Calculations on α-quartz SiO2 (space group P3221) (-1% biaxial strain in the (0001) plane) with Vashishta (force field) yield an energy relative to the unstrained cell of 0.591 meV/atom and a mean in-plane stress, positive in tension of -0.768 GPa.

With r2SCAN, we obtain for tetragonal TiRuRhAl (space group P4mm) a volume of 13.9 Å³ per atom.

With PBEsol, we obtain for monoclinic NaTl2TaO4 (space group Cm) a hole mass (harmonic mean over directions) of 1.286 m_e, a shear modulus (Hill average) of 12.02 GPa, a Young's modulus (Hill average) of 31.79 GPa, a Poisson's ratio (Hill average) of 0.322 and a longitudinal speed of sound in a polycrystal of 2.474 km/s.

With PET-MAD-S 1.6 (machine-learned potential), we obtain for Cd2Hg2S3Se (space group Amm2) a lowest optical phonon at the zone centre (negative if imaginary) of 19.54 cm⁻¹, a mean lattice thermal conductivity at 300 K of 0.793 W/(m K) and a mean lattice thermal conductivity at 300 K with a single isotope of each element of 0.798 W/(m K).

With r2SCAN+SOC, we obtain for rhombohedral Cs2RbNa3As2 (space group R-3m) a theoretical band gap of 0.50 eV.

Calculations on trigonal Ga2Al4P5As (space group P3m1) with PBEsol yield a transverse speed of sound in a polycrystal of 3.824 km/s and an elastic Debye temperature of 460.9 K.

Calculations on IrNiCu (space group I4mm) (at 7.5 GPa) with PET-OMat-S (machine-learned potential) (remark: without LO-TO splitting) yield a highest zone-center phonon of 273 cm⁻¹.

With r2SCAN+D3(BJ)-ATM, we obtain for hexagonal ScPt2Sn (space group P6_3/mmc) a volume of 18.5 Å³ per atom. Experiment gives ScPt2Sn (Fm-3m) a volume of 17.28 Å³/atom (diffraction).

With vdW-DF2, we obtain for cubic Sr4Ag (space group Pm-3m) (remark: without LO-TO splitting) a highest zone-center phonon of 141 cm⁻¹.

Calculations on hexagonal V3Zn4 (space group P6/mmm) with PBEsol (remark: without LO-TO splitting) yield a highest zone-center phonon of 279 cm⁻¹.

Calculations on KNbF6 (space group Fm-3m) with HSE06 yield a theoretical band gap of 7.85 eV.

With PBEsol, we obtain for cubic ZrAuAl (space group F-43m) a hole mass (harmonic mean over directions) of 0.247 m_e, a shear modulus (Hill average) of 57.54 GPa, a Young's modulus (Hill average) of 150.2 GPa, an elastic constant C11 of 191.3 GPa and an elastic constant C12 of 96.91 GPa.

With LDA, we obtain for hexagonal gallium phosphide (ε = +1.6% along [11-20], all other strain components zero) a theoretical band gap of 1.10 eV. Experimentally, GaP (P63mc) has a band gap of 2.19 eV (nanostructure, film, 10 K, photoluminescence excitation).

Calculations on Sc2Y3AlN6 (space group Cmmm) with PET-OMAD-S (machine-learned potential) yield a lowest optical phonon at the zone centre (negative if imaginary) of -272.1 cm⁻¹.

With BEEF-vdW, we obtain for cubic RuPdP (space group F-43m) a volume of 14.8 Å³ per atom.

Calculations on tetragonal SnSi2 (space group I-4m2) (+1% isotropic strain within the (001) plane) with PBEsol yield a volume of 24.6 Å³ per atom.